Within r²SCAN, lithium tetrachlorogallate (LiGaCl4) (P21/c) is found to have a cell volume per atom of 24.7 Å3/atom.

Within r2SCAN+rVV10, TlCuZrS3 (Cmcm) is found to have a ΔHf of -1.19 eV atom⁻¹.

Within derived from the study of a defect (r2SCAN, against HSE06's band edges), and from the study of self-trapping (r2SCAN, with the carrier's self-interaction removed), H in an interstitial position in ordered In1.5Ga0.5O3 (Ia-3) is found to have a reaction energy for replacement of a hole by a proton of -1.41 eV.

Within the study of adsorption in HSE06+D4 (starting from r2SCAN's structures), the (010) surface of Ag2NiF4 (Pbam) is found to have a ΔE_ads(CO) at the HSE06-D4 level of -0.41 eV.

Within r²SCAN, Ti3CBi (Cmcm) is found to have a G of 56 GPa and a Young modulus of 146 GPa.

Within r2SCAN+rVV10, ScIn3S6 (I41/amd) is found to have a cell volume per atom of 23.4 Å3/atom.

Within r2SCAN, against HSE06's band edges, Cu on the Mg site in wurtzite-stannite Cu2MgSiS4 is found to have an acceptor energy level EA measured from the top of the valence band of 0.18 eV and a deepest defect level measured from the nearest band edge of 0.18 eV.

Within r2SCAN+U+rVV10, Cu5V2O10 (P-1) (remark: the magnetic order is undecided) is found to have a max. atomic moment of 0.70 μB, a magnetization of 0.00 T and an E(lowest non-FM order) − E(FM) of -20 meV per magnetic atom.

The (2-12) surface of BaHf7IrO16 (P1) was studied in r²SCAN (remark: may be polar), where its surface formation energy equals 1.07 J m⁻².

Within r²SCAN, Ti6ZnGa (10-13) (P-6m2) is found to have a surface formation energy of 1.62 J m⁻².

Ti5Al2C3 (R-3m) was studied in r²SCAN, where its crystallographic density Dx equals 4.16 g/cm3, its E_hull (compound itself excluded from the hull) equals 0 meV per atom, its cohesion energy equals 6.18 eV atom⁻¹ and its DOS at the Fermi level equals 0.31 per eV per atom.

Within HSE06, TlLaP2S6 (P21/c) is found to have a calculated electronic band gap of 3.63 eV.

Y3AsTe2 (C2/m) was studied in r2SCAN+rVV10, where its G equals 41 GPa and its Young modulus equals 103 GPa.

Within r²SCAN, Sc3SiTe2 (R-3m) is found to have an average surface energy of the equilibrium crystal shape of 0.81 J m⁻², a percentage area of the main crystallographic form in the equilibrium habit of 48 %, an ECS flatness of 1.04, a particle elongation (Gibbs–Wulff construction) of 1, an equilibrium morphology sphericity of 0.91 and an energy of formation of a 5 nm nanocrystal of -1.030 eV atom⁻¹.

Cs2Gd6N2Te7 (C2/m) was studied in r2SCAN+rVV10, where its particle elongation (Gibbs–Wulff construction) equals 1.39, its ECS flatness equals 1.26, its percentage area of the main crystallographic form in the equilibrium habit equals 30 %, its average surface energy of the equilibrium crystal shape equals 0.43 J m⁻², its energy of formation of a 5 nm nanocrystal equals -1.604 eV atom⁻¹ and its equilibrium morphology sphericity equals 0.87.

BaSm2Te4 (Pnma) was studied in r²SCAN (remark: 4f levels left out), where its calculated electronic band gap equals 1.12 eV.

Within r2SCAN+rVV10, AgCd2AlSe4 (I-42m) (face: (0 0 1)) is found to have a surface energy of the most stable (001) termination of 0.53 J m⁻².

Within r²SCAN, Sr3In2O6 (Pmc21) is found to have a G of 51 GPa and a Young modulus of 132 GPa.

Sc3ZnN (11-20) (R-3c) was studied in r²SCAN, where its work function Φ equals 2.53 eV.

Within the study of adsorption in HSE06 (starting from r2SCAN's structures), Sn3WO6 (11-20) (R-3) (slab: large) is found to have an E_ads of OH (HSE06) of 0.41 eV.

In the lab, SrY2S4 (Pnma) shows a band gap of 3.1 eV (orthorhombic). SrY2S4 (Pnma) was studied in HSE06, where its calculated Eg^dir equals 2.76 eV and its calculated Eg (with SOC) equals 2.75 eV.

Within HSE06+D3, CdTeI (C2/m) is found to have a calculated electronic band gap of 1.78 eV.

The (10-10) surface of Ce5Si3 (P63/mcm) was studied in r2SCAN+rVV10, where its surface formation energy equals 1.14 J m⁻².

Within a hybrid's calculation of manganese's light (HSE06 ΔSCF on r2SCAN+U's structure, scaled to measurement), Ba2CaSeO6 (Fm-3m) is found to have an emission energy Eem of Mn²⁺ of 2.376 eV.

Within r²SCAN, La5Si4 (P41212) (remark: the magnetic order is undecided) is found to have a magnetic moment of 0.22 μ_B/atom.

Within r2SCAN+rVV10, Cs3Te22 (I4/m) is found to have a crystallographic density Dx of 5.69 g/cm3, an E_hull (compound itself excluded from the hull) of 12 meV per atom, a cohesion energy of 2.57 eV atom⁻¹ and a DOS at the Fermi level of 0.25 per eV per atom.

Bi2FeO6 (P42/mnm) was studied in HSE06, where its calculated electronic band gap equals 0.00 eV.

Within r²SCAN, S in an interstitial position in scheelite-type yttrium orthovanadate (I41/a) (remark: with the framework broken) is found to have a binding energy (BE) of one additional S atom of -4.67 eV.

Within r²SCAN, PbThV2O8 (I-4m2) is found to have a crystallographic density Dx of 6.15 g/cm3, an E_hull (compound itself excluded from the hull) of -26 meV per atom and a cohesion energy of 6.20 eV atom⁻¹.

The (010) surface of LiInSe2 (Pna21) was studied in r2SCAN+rVV10, where its IP equals 6.24 eV.

Within LDA, F in an interstitial position in Pt5Ge (C2/m) is found to have a F-induced change in net cell magnetic moment (one atom added) of 0.00 μB.

GdNi2Ga (Pmma) was studied in r²SCAN, where its G equals 49 GPa and its Young modulus equals 127 GPa.